{"formula": "Sc4O3Se2S", "sg": "C2", "xc": "SevenNet-l3i5 (machine-learned potential)", "polycrystalline shear modulus in the Voigt-Reuss-Hill approximation [GPa]": 27.54, "Hill-averaged Young's modulus [GPa]": 75.49, "ω_max(Γ) of the simulation cell [1/cm]": 409.8, "alloy formation enthalpy from the R32 parent compounds Sc4O3S3 and Sc4O3Se3 [meV/atom]": 0.003, "ν (Hill average)": 0.370, "longitudinal wave velocity of the polycrystalline aggregate [km/s]": 5.730}
{"formula": "Mg2PdAg", "sg": "P4/mmm, #123", "case": "Li-on-Ag substitution, 1/8 substitution", "xc": "DFT (PBE)", "electronic density of states near the Fermi level (within about 0.4 eV) [states/eV per atom]": 0.357}
{"formula": "BaRhAgAs2", "sg": "I-4m2, #119", "case": "(100)-oriented surface, thickness t = 8.9 Å", "xc": "DFT (PBEsol)", "remark": "doubtful: it includes the strain energy of another functional's geometry", "surface energy σ [J m-2]": 0.6}
{"formula": "InAl4Sb5", "sg": "Cm", "case": "Cd substituting for Al (site 3 of 4), 1 in 12", "xc": "DFT (PBEsol)", "remark": "doubtful", "ΔE_sub [eV]": 0.5}
{"formula": "Cs2PtI6", "sg": "Fm-3m", "case": "(111) surface, 19.5 Å film", "xc": "DFT (PBE)", "remark": "doubtful: it includes the strain energy of another functional's geometry", "surface energy σ [J m-2]": 0.0}
{"formula": "rock-salt TiC", "sg": "Fm-3m", "xc": "DFT (PBEsol)", "lattice parameter a [angstrom]": 4.295, "density [g/cm³]": 5.021, "nearest-neighbor distance averaged over all atoms [angstrom]": 2.147, "separation of the closest pair of atoms [angstrom]": 2.147, "lab value": "a = 4.325 Å (fcc (rock-salt)), density = 4.93 g/cm³ (cubic, 293 K)"}
{"formula": "ordered Ta0.5Nb1.5O5", "sg": "Pm, #6", "xc": "SevenNet-0+D3(BJ) (machine-learned potential)", "remark": "doubtful: it relaxed to a cell whose proportions differ from the given one's by over 8%", "ΔEf [eV atom⁻¹]": -2.5}
{"formula": "BiSb3Se2Te4", "sg": "P1", "xc": "mBJ", "remark": "doubtful: the k-points may have missed a band edge, or a crossing of bands", "calculated highest occupied to lowest unoccupied eigenvalue gap [eV]": 0.152}
{"formula": "FeB", "sg": "Pnma, #62", "xc": "DFT (PBEsol)", "lattice parameter a [angstrom]": 5.319, "cell length b [angstrom]": 2.938, "unit-cell edge length c [angstrom]": 3.958, "density [g/cm³]": 7.156, "nearest-neighbor distance averaged over all atoms [angstrom]": 1.955, "separation of the closest pair of atoms [angstrom]": 1.792, "lab value": "a = 5.501, b = 2.948, c = 4.06 Å (powder X-ray diffraction, on the paper's own axes), density = 6.75 g/cm³"}
{"formula": "CdZn4Se5", "sg": "R3m", "case": "(11-20) surface, 6.2 Å film", "xc": "rev-vdW-DF2", "E_vac − E_VBM [eV]": 5.8}
{"formula": "BC8 C", "xc": "SCC-DFTB+LJ (tight binding)", "calculated VBM–CBM gap [eV]": 4.2, "lab value": "C (diamond, Fd-3m): band gap = 5.45 eV (298 K)"}
{"formula": "MnFePtNi", "sg": "P4mm, #99", "case": "neutral Ni vacancy defect, 32-site supercell", "xc": "r2SCAN meta-GGA", "electronic density of states near the Fermi level (within about 0.4 eV) [states/eV per atom]": 0.570, "spin polarization near the Fermi level [%]": -44.39, "net spin magnetization integrated over the cell [μB]": 62.48, "largest local magnetic moment (spin contribution) [μB]": 3.753}
{"formula": "Sc2Pt", "sg": "Pnma, #62", "xc": "DFT (PBE)", "cell volume per atom [Å^3/atom]": 21, "lab value": "volume = 20.24 Å³/atom (diffraction)"}
{"formula": "ZnHgSTe", "sg": "P3m1, #156", "case": "(11-20)-oriented surface, thickness t = 8.6 Å", "xc": "PBEsol+D3", "E_vac − E_VBM [eV]": 5.6}
{"formula": "InGa2AlSbAs3", "sg": "Cm", "xc": "DFT-LDA", "cell volume per atom [Å^3/atom]": 25}
{"formula": "Mg3Zn2O5", "sg": "I4/mmm", "case": "(110) surface, 4.3 Å film", "xc": "r2SCAN meta-GGA", "remark": "doubtful: it includes the strain energy of another functional's geometry", "surface energy σ [J m-2]": 1.1}
{"formula": "BeFeNiSi", "sg": "F-43m, #216", "case": "(110)-oriented surface, thickness t = 9.5 Å", "xc": "DFT (PBE)", "remark": "doubtful", "electronic density of states near the Fermi level (within about 0.2 eV) [states/eV per atom]": 0.595}
{"formula": "SmTe", "sg": "P63/mmc, #194", "case": "(10-10)-oriented surface, thickness t = 3.8 Å", "xc": "DFT-LDA", "nearest-neighbor distance averaged over all atoms [angstrom]": 3.066, "film thickness (nucleus to nucleus) [angstrom]": 1.968, "separation of the closest pair of atoms [angstrom]": 3.066}
{"formula": "Pb3ZrTi2O9", "sg": "Pm, #6", "case": "Hf-on-Ti substitution (5-fold site), 1/4 substitution", "xc": "PET-OMat-S+D3(BJ) (machine-learned potential)", "ΔE_sub [eV]": -1.3}
{"formula": "scotlandite (PbSO3)", "xc": "DFT (PBEsol)", "calculated max. energy gap near EF [eV]": 3.273, "calculated highest occupied to lowest unoccupied eigenvalue gap [eV]": 3.273}
{"formula": "CaTe2", "sg": "Pa-3", "xc": "DFT (PBE)", "remark": "doubtful: it includes the strain energy of another functional's geometry", "ΔEf [eV atom⁻¹]": -1.0}
{"formula": "Zn2SnGeO6", "sg": "R3, #146", "case": "F-on-O substitution (4-fold site), 1/24 substitution", "xc": "SevenNet-0 (machine-learned potential)", "ΔE_sub [eV]": -0.2}
{"formula": "ordered In0.5Ga0.5Se", "sg": "P-6m2, #187", "case": "Pb-on-In substitution, 1/8 substitution", "xc": "optB88-vdW", "remark": "doubtful: it includes the strain energy of another functional's geometry", "ΔE_sub [eV]": 1.2}
{"formula": "hexagonal perovskite RbNiCl3", "xc": "HSE03", "calculated max. energy gap near EF [eV]": 3.700, "calculated highest occupied to lowest unoccupied eigenvalue gap [eV]": 3.700, "largest local magnetic moment (spin contribution) [μB]": 1.641, "lab value": "ordered moment = 1.2 μB (for Ni, neutron diffraction)"}